First-principles data

Crystal	Space group	System	Functional	Remark	Result	measured
half-Heusler ZrNiGe	F-43m	(001) in-plane biaxial strain of +1.5%	DD-RSH-CAM	-	computed smallest valence-to-conduction band gap at the same k-point 0.883 eV	-
Na2O	Fm-3m	-	GGA-PBEsol	-	directionally averaged lattice thermal conductivity κL at room temperature 8.200 W/m-K; direction-averaged lattice contribution to the thermal conductivity at room temperature with every element isotopically pure 8.201 W/m-K	-
NbS	P-6m2	-	GGA-PBEsol	-	DOS near EF (about ±0.2 eV) 0.603 states/eV per atom; average Fermi velocity 5.788 10⁵ m/s; direction-averaged ωp 6.254 eV; intraband plasma frequency ωp (E ∥ ab) 5.630 eV; ħω_p,c 7.345 eV; (ρλ)_avg over directions 7.899 10⁻¹⁶ Ω m²	-
barium oxide BaO2	Cmcm	-1.2% uniaxial strain parallel to [010]	GGA-PBEsol	without LO-TO splitting	top zone-centre optical mode 892 cm-1	unstrained BaO2 (I4/mmm): highest zone-centre phonon = 843 cm⁻¹ (powder, Raman)
Ti2Si	P63/mmc	-	r²SCAN	-	cell volume per atom 15 Å3/atom	-
Pb5S4Se	C2/m	-	r²SCAN	without LO-TO splitting	top zone-centre optical mode 217 cm-1	-
Hg6Se5S	C2	-	DFT-LDA	-	cell volume per atom 24 Å3/atom	-
zirconium gold germanide ZrAuGe2	P4/mmm	-	PET-MAD-S 1.6 (machine-learned potential)	-	VRH shear modulus G 34.16 GPa; Young's modulus (Voigt–Reuss–Hill average) 93.68 GPa; elastic modulus C11 156.3 GPa; elastic modulus C12 136.4 GPa; elastic modulus C13 82.77 GPa; elastic modulus C33 178.7 GPa	-
rubidium cesium scandium sulfide RbCsSc2S4	P-6m2	-	MN12-SX	-	computed smallest valence-to-conduction band gap at the same k-point 3.226 eV	-
Rb3CO3F	P63/m	-	GGA-PBEsol	-	⟨ε∞⟩ 2.431; n∞ (orientational average) 1.559; birefringence Δn (ne − no) -0.104	-
InGa2P2As	I-4m2	(001) in-plane biaxial strain of +1.2%	GGA-PBEsol	-	energy difference ΔE with respect to the unstrained lattice 1.968 meV/atom; average in-plane stress (tensile positive) 1.289 GPa	-
HfVGa intermetallic	P4/nmm	-	GGA-PBEsol	without LO-TO splitting	top zone-centre optical mode 284 cm-1	-
Sn3Se4Te2	P-3m1	-1.6% uniaxial strain parallel to [11-20]	r2SCAN+D3(BJ)+SOC	-	computed band-gap energy 0.0 eV	-
moganite (SiO2)	C2/c	(100) in-plane biaxial strain of -1.5%	TM	-	energy difference ΔE with respect to the unstrained lattice 1.752 meV/atom; average in-plane stress (tensile positive) -1.191 GPa	-
Ba2RuBO6	Fm-3m	-	PBEsol+DMFT	not the ground state	maximum dynamically screened moment of a d shell in the paramagnetic state 2.262 Bohr magnetons; maximum instantaneous local moment of a d shell 2.606 Bohr magnetons	-
indium aluminum phosphide In3Al4P7	R3m	-	mTASK	-	computed smallest valence-to-conduction band gap at the same k-point 3.195 eV	-